{"formula": "manganese distannide (MnSn2)", "sg": "I4/mcm, tetragonal", "case": "-1.5% (100) biaxial strain", "xc": "LAK", "net magnetic moment [μB/atom]": 0.9}
{"formula": "IrPtNi2Si4", "sg": "Pm, monoclinic", "case": "uniaxial strain ε = -0.5% along [001]", "xc": "r²SCAN", "lattice constant a [Å]": 5.291, "lattice constant b [Å]": 3.489, "lattice constant c [Å]": 5.805, "density [g/cm³]": 9.561, "mean distance to the nearest neighbour [Å]": 2.347, "shortest distance from Ir to its first shell of neighbours [Å]": 2.322}
{"formula": "diamond cubic Si", "sg": "Fd-3m", "xc": "HSE", "computed band gap [eV]": 1.2, "experimental value": "band gap = 1.1 eV (bulk)"}
{"formula": "GaBSF4", "sg": "F-43m", "xc": "SevenNet-0 (machine-learned potential)", "lowest optical phonon at the zone centre (negative if imaginary) [cm⁻¹]": 68.69}
{"formula": "AlBN2", "sg": "P3m1, trigonal", "case": "-3.6% (0001) biaxial strain", "xc": "GGA-PBE", "strain normal to the (0001) plane [%]": 1.194}
{"formula": "silver ferrite (AgFeO2)", "sg": "Cmcm, orthorhombic", "xc": "GGA-PBE", "volume [Å³/atom]": 13, "experimental value": "AgFeO2 (R-3m): volume = 12.39 Å³/atom (diffraction)"}
{"formula": "Sb4S3Se3", "case": "sheet, +2% biaxial strain in its plane", "xc": "r²SCAN", "remark": "doubtful", "ionization energy [eV]": 5.8}
{"formula": "GeSb2Se2Te2", "sg": "R-3m", "xc": "GGA-PBEsol", "density of states within about 0.2 eV of the Fermi level [states/eV per atom]": 0.434}
{"formula": "MnRuAs", "sg": "P-62m, hexagonal", "case": "-1% (0001) biaxial strain", "xc": "GGA-PBE", "strain normal to the (0001) plane [%]": 1.059}
{"formula": "SnSeS", "case": "free-standing 2D crystal, biaxially strained in plane by +1.5%", "xc": "HSE06@PBE", "computed smallest direct gap [eV]": 1.791}
{"formula": "Mo4InSe8", "sg": "F-43m, cubic", "case": "uniaxial strain ε = +3% along [110]", "xc": "PET-OMat-S (machine-learned potential)", "energy relative to the unstrained cell [meV/atom]": 4.667, "uniaxial stress, positive in tension [GPa]": 2.384}
{"formula": "NiCuIn4", "sg": "I422, tetragonal", "xc": "GGA-PBEsol", "remark": "doubtful: it includes the strain energy of another functional's geometry", "formation energy [eV/atom]": -0.1}